Calculations on tetragonal MnW (P4/mmm, No. 123) with PET-OMat-S (machine-learned potential) yield an elastic constant C44 of 97.31 GPa and a Poisson's ratio (Hill average) of 0.412. Calculations on Zn2SbI (P-6m2) with DFT (PBEsol) yield a density of states at the Fermi level of 0.308 states/eV per atom and a mean Fermi velocity of 6.935 10⁵ m/s. With DFT (PBEsol), we obtain for orthorhombic LiGaSe2 (lithium gallium selenide) (Ima2, No. 46) a bulk modulus of 39 GPa. With TPSS, we obtain for cubic MgHF (F-43m, No. 216) a calculated band gap of 4.83 eV. With r2SCAN meta-GGA, we obtain for MoNbRe2 (C2/m) a density of 14.88 g/cm³, a mean distance to the nearest neighbour of 2.725 Å, a lattice constant a of 5.450 Å, a lattice constant b of 8.920 Å, a lattice constant c of 2.735 Å and a β of the conventional cell of 109.5 °. Calculations on rhombohedral MgHgTe2 (R3m, No. 160) with PET-OMat-S+D3(BJ) (machine-learned potential) yield a shear modulus (Hill average) of 11.33 GPa, a Young's modulus (Hill average) of 30.88 GPa, an elastic constant C11 of 57.96 GPa, an elastic constant C12 of 31.24 GPa, an elastic constant C13 of 25.85 GPa and an elastic constant C33 of 56.87 GPa. Experiment gives SiC (6H, P63mc) a hole mass of 1 m_e (p-type, Hall measurements). Calculations on 15R-SiC (R3m) with WC yield a hole mass (harmonic mean over directions) of 0.619 m_e. Calculations on CsGaO2 (Fd-3m) (at 5 GPa) with r2SCAN meta-GGA yield a calculated band gap of 4.21 eV. Calculations on ScIn2Al2N5 (R3m) with SevenNet-l3i5 (machine-learned potential) yield a formation energy of -0.77 eV/atom. Calculations on La3Rh2 (R-3) with LAK (remark: doubtful: it includes the strain energy of another functional's geometry) yield a formation energy of -0.67 eV/atom. Calculations on monoclinic Ni3Pt2Co (Cm, No. 8) (+2.4% (100) biaxial strain) with EAM (force field) yield an energy relative to the unstrained cell of 5.793 meV/atom and a mean in-plane stress, positive in tension of 2.974 GPa. With DFT (PBEsol), we obtain for monoclinic Ga6RbCs (Cm, No. 8) (+3.6% [010]/[100] shear strain) a mean distance to the nearest neighbour of 2.805 Å, a shortest distance from Rb to its first shell of neighbours of 3.541 Å and a longest distance from Rb to its first shell of neighbours of 4.201 Å. Calculations on orthorhombic ReW2O9 (Cmmm, No. 65) (-0.75% strain applied along the [100] axis) with DFT (PBE) yield a lattice constant a of 5.365 Å, a lattice constant b of 16.29 Å, a lattice constant c of 3.821 Å, a density of 6.939 g/cm³, a mean distance to the nearest neighbour of 1.899 Å and a shortest distance from Re to its first shell of neighbours of 1.887 Å. With MACE-MPA-0 (machine-learned potential), we obtain for cubic perovskite barium germanate (Pm-3m, No. 221) (relaxed from Pm-3m) a formation energy of -2.20 eV/atom. With DFT (PBEsol), we obtain for a sheet of MoReSe4 (+1.6% uniaxial strain in its plane, at right angles to a shortest lattice vector) a density of states within about 0.2 eV of the Fermi level of 0.478 states/eV per atom. Experiment gives unstrained Ba2H3NO6 (P-62m) a volume of 13.09 Å³/atom (150 K, diffraction). Calculations on hexagonal Ba2H3NO6 (P-62m, No. 189) (+2.4% (0001) biaxial strain) with SevenNet-0 (machine-learned potential) yield a volume of 14.3 Å³/atom. In experiments on unstrained MgO (Fm-3m), the volume is 9.34 Å³/atom (300 K, diffraction). Calculations on MgO (magnesium oxide) (+2.4% (001) biaxial strain) with rigid-ion Morse (force field) yield a volume of 9.8 Å³/atom. With PET-OMat-S (machine-learned potential), we obtain for cubic CsPbF3 (cesium lead fluoride) (Pm-3m, No. 221) (keeping the CsCaF3 lattice) a lowest optical phonon at the zone centre (negative if imaginary) of -128.9 cm⁻¹. Calculations on orthorhombic Ga2In2SbP3 (Cmm2, No. 35) (+5.4% [100]/[010] shear strain) with r2SCAN meta-GGA yield an energy relative to the unstrained cell of 5.940 meV/atom and a shear stress of 1.407 GPa. Calculations on K2PtH4 (I4/mmm) with MACE-MPA-0 (machine-learned potential) yield an elastic constant C44 of 8.40 GPa, a Poisson's ratio (Hill average) of 0.305, a longitudinal speed of sound in a polycrystal of 3.050 km/s, a transverse speed of sound in a polycrystal of 1.614 km/s and an elastic Debye temperature of 202.3 K. With PW91, we obtain for tetragonal TiZrBa2O6 (P4/mmm, No. 123) (6 GPa) a calculated smallest direct gap of 2.028 eV. When YNbO4 (monoclinic fergusonite, C2/c) is measured, the band gap is 4.55 eV (powder, UV-vis diffuse reflectance). With mBJ, we obtain for tetragonal YNbO4 (yttrium niobate) (I-4m2, No. 119) a calculated smallest direct gap of 3.238 eV. With DFT (PBE), we obtain for orthorhombic Ni2FeMn (Pmmm, No. 47) (+1% (100) biaxial strain) a volume of 12.0 Å³/atom. Calculations on cubic InAl3As4 (P-43m, No. 215) with PBE+D3 yield a calculated band gap of 1.30 eV.